VO2(IO3) (Pc)
functional: HSE
calculated energy gap: 3.46 eV

ordered Co₃Ge₀.₄Si₀.₆ (No. 139)
functional: r²SCAN
calculated energy gap: 0.00 eV

double perovskite La₂MgTiO₆
functional: r2SCAN+U
calculated energy gap: 3.80 eV

Ni₃In₄ (No. 12)
functional: r²SCAN
calculated energy gap: 0.00 eV

Ba₂CaH₆ (No. 225)
functional: DD-r2SCANH with spin-orbit coupling
calculated energy gap: 4.18 eV

ordered Cs₀.₁₂₅K₀.₈₇₅Si (No. 91)
functional: HSE
calculated energy gap: 1.82 eV

NaCu3Sn2O6 (C2/m)
functional: HSEsol
calculated energy gap: 1.91 eV
experiment: NaCu3Sn2O6 (C2/c): band gap = 2.2 eV (powder, diffuse reflectance at room temperature)

CuInS2 (P1)
functional: PBE0
calculated energy gap: 1.64 eV
experiment: CuInS2 (chalcopyrite, I-42d): band gap = 1.5 eV (298 K)

Mg₇PtMo₁₆O₅₆ (No. 1)
functional: HSE
calculated energy gap: 3.01 eV

cubic GeTe (Fm-3m)
functional: HSE
calculated energy gap: 0.42 eV
experiment: GeTe (R3m): optical gap = 0.8 eV (crystalline, approximate absorption edge, probably Burstein-shifted above the true gap)

Pr₂Si₂O₇ (No. 2)
functional: HSE
remark: 4f levels left out
calculated energy gap: 6.36 eV

Ti₃In₂N (No. 160)
functional: r²SCAN
calculated energy gap: 0.00 eV

Ti₇V₈BO₂₈ (No. 1)
functional: r2SCAN+U
calculated energy gap: 0.65 eV

TmMnFe₅Sn₆ (No. 35)
functional: r²SCAN
remark: 4f levels left out
calculated energy gap: 0.00 eV

Sr₃AlO₄F (No. 129)
functional: r2SCAN+rVV10
calculated energy gap: 3.44 eV

InV₂Cl₆ (No. 10)
functional: HSE
calculated energy gap: 1.37 eV

ZnS (No. 136)
functional: HSE
calculated energy gap: 3.57 eV
experiment: ZnS (phase not stated): band gap = 3.6 eV (300 K)

Sr2CaF6 (P-3m1)
functional: HSE
calculated energy gap: 9.02 eV

MgCrPt₂ (No. 123)
functional: HSE
calculated energy gap: 0.00 eV

Sr₂₃LaPaTe₇O₄₈ (No. 2)
functional: r2SCANh
calculated energy gap: 4.58 eV

PbBiO₂(NO₃) (No. 20)
functional: HSE
calculated energy gap: 3.88 eV

Sr3Pd3AlH12 (R-3m)
functional: r²SCAN
calculated energy gap: 0.00 eV

PbCr₂Sn₃O₈(PO₄)₄ (No. 1)
functional: HSE
calculated energy gap: 3.57 eV

Mg₉Zn₂As₄Te₅ (No. 166)
functional: HSE
calculated energy gap: 1.17 eV

CaSc₇In₈HTe₁₆ (No. 1), NM calculation
functional: r2SCAN+rVV10
calculated energy gap: 0.00 eV

PbBiO₂(IO₃) (No. 39)
functional: HSE
calculated energy gap: 1.39 eV

ZnBeSi₂N₄ (No. 7)
functional: HSE
calculated energy gap: 6.03 eV

Rb₆Ta₅V₅O₂₈ (No. 6)
functional: HSE
calculated energy gap: 3.36 eV

Al₂Cr₄O₉ (No. 150)
functional: HSE
calculated energy gap: 4.71 eV

PdTi₇Si₁₆O₄₆(O₂) (No. 3)
functional: r2SCANh
calculated energy gap: 2.64 eV

PbHfO₃ (No. 62)
functional: r²SCAN
calculated energy gap: 2.56 eV
experiment: PbHfO3 (perovskite, Pbam): band gap = 3.4 eV (optical measurement)

TaVO₅ (No. 62)
functional: DD-r2SCANH with spin-orbit coupling
calculated energy gap: 4.38 eV